Simulation summary

Compound  Symmetry  Functional  Mean atomic volume [Å^3/atom]  measured
K3TbF6  P21/c, #14  r²SCAN  18.6  -
HfNiAu  I4mm  r²SCAN  16.1  -
potassium aurate(III)  Pmmm, #47  r²SCAN+rVV10  15.4  volume = 15.75 Å³/atom (diffraction)
ScMg2Sn  P4/mmm, #123  r²SCAN  21.7  -
RbLiCdTe2  I-4m2, #119  r²SCAN+rVV10  31.7  -
Zn4BeS5  I-4m2, #119  r²SCAN  18.5  -
CaSb3  P-1  r²SCAN+rVV10  29.8  -
Zr3Re2Ga  P-3m1, #164  r²SCAN  18.1  -
Au2HfAl  Fm-3m, #225  r²SCAN  17.7  -
CdZn4S5  I-4, #82  r²SCAN  20.6  -
Y6As5S  C2/m, #12  r²SCAN  24.1  -
Pd3Te4  R-3m, #166  optB86b-vdW  23.4  -
Cu2HgGeSe2S2  C2, #5  r²SCAN  21.5  -
Zn2SnGeN4  I-4, #82  r²SCAN  12.4  -
ScCrC2  P63/mmc  r²SCAN  10.4  -
Ba4Ga3Si  Pmm2  r²SCAN  34.8  -